First-principles data

Ag2MgSnTe4 [Aem2, orthorhombic]; DFT (PBEsol); cell volume per atom 32.7 Å^3/atom
TiSi [Cmmm], +0.5% uniaxial strain along [001]; DFT (PBEsol); cell volume per atom 14.1 Å^3/atom
HfSe2 (hafnium diselenide) [R-3m, rhombohedral]; vdW-DF3-opt2; cell volume per atom 25.5 Å^3/atom
double perovskite strontium aluminum tantalate [Fm-3m, cubic], uniaxial strain ∥ [110]: -2%; SevenNet-l3i5 (machine-learned potential); cell volume per atom 12.0 Å^3/atom
CuFSeSr [P4/nmm, tetragonal]; DFT-LDA; cell volume per atom 16.9 Å^3/atom [expt.: volume 18.25 Å³/atom (diffraction)]
MnNiCu5 [Cm]; r2SCAN meta-GGA (remark: not the ground state); cell volume per atom 11.7 Å^3/atom
Al3As4PSb2 [Imm2, orthorhombic]; MACE-MPA-0 (machine-learned potential); cell volume per atom 26.2 Å^3/atom
KAlSe2 [I4/mcm], +1.2% biaxial strain in the (001) plane; MACE-MPA-0 (machine-learned potential); cell volume per atom 27.7 Å^3/atom
C7H4F2Se [P21/m, monoclinic], under 1 GPa; rVV10 (remark: doubtful: the cell isn't fully relaxed); cell volume per atom 12.4 Å^3/atom
GaInAl2N4 [C2/m], +1.5% uniaxial strain along [001]; DFT (PBEsol); cell volume per atom 9.8 Å^3/atom
CdSnAs2 [Pmn21]; SevenNet-l3i5 (machine-learned potential); cell volume per atom 29.7 Å^3/atom
GaIn6Sb7 [R3, rhombohedral]; DFT-LDA; cell volume per atom 33.1 Å^3/atom